Calculated properties

1. ScZnInO4 [R3m], Ga substituting for Zn, 1 in 4: PBEsol (remark: doubtful) net spin magnetisation per cell 0.125 μB, maximum spin magnetic moment on a single atom 0.014 μB
2. ordered W₀.₅Mo₀.₅Se₂ [Pmmn, No. 59]: HSE06@PBE theoretical electronic band gap 1.34 eV [observed: W0.5Mo0.5Se2 (monolayer, P63/mmc): optical gap = 1.57 eV (monolayer, 300 K, photoluminescence)]
3. Al₂GaInO₆ [R3, No. 146]: LDA theoretical electronic band gap 3.05 eV
4. ordered Hf₀.₅Zr₀.₅S₂ [P2/m, No. 10], 2D sheet, 2L: PBE theoretical electronic band gap 1.06 eV
5. COZr₂ [P4/mmm, No. 123]: r²SCAN density of states within about 0.4 eV of the Fermi energy 0.356 states/eV per atom
6. C₂GeO₂S₂Si₃ [P1, No. 1]: r2SCAN0 theoretical electronic band gap 4.34 eV
7. wurtzite InN, neutral interstitial lithium atom (Liᵢ), N-rich environment, 36 atoms per supercell: PBE ΔE_f 0.04 eV
8. Mg3CdZn2O6 [Cm]: PBEsol heat of formation -2.00 eV per atom
9. Hf2Si [I4/mcm], (101) surface, 14.0 Å film: WC work function Φ 3.19 eV
10. NaYAsBr [R3m]: PET-OMat-S (machine-learned potential) heat of formation -1.36 eV per atom
11. InGaNAs [R3m], (11-20) surface, 3.8 Å film: PBE surface energy γ 0.43 J m⁻²
12. Al₂As₇Ga₅ [Cm, No. 8], zinc-on-gallium substitution (Zn_Ga) (site 2 of 5), 1 out of 15: PBE+rVV10L (remark: doubtful: it includes the strain energy of another functional's geometry) substitutional energy 0.70 eV
13. Ge₂Si₃Sn [Cm, No. 8]: HSE06 theoretical electronic band gap 0.66 eV
14. AlN₆Sc₅ [P2/m, No. 10], neutral scandium vacancy defect (Vac_Sc) (site 2 of 3), supercell size: 24 atoms: PBE (remark: doubtful: the moment doesn't fit the electron count, so bands are partly filled on this k-mesh) net spin magnetisation per cell 1.457 μB, maximum spin magnetic moment on a single atom 0.531 μB
15. rutile GeO₂: r²SCAN theoretical electronic band gap 2.51 eV [observed: band gap = 4.68 eV (rutile, 10 K, optical absorption)]
16. CGe₄Si₄Sn [Cm, No. 8], neutral silicon vacancy defect (Vac_Si) (site 3 of 4), supercell size: 30 atoms: PBEsol average nearest-neighbor outward relaxation at the defect site -0.531 angstrom, maximum host-atom displacement 1.826 angstrom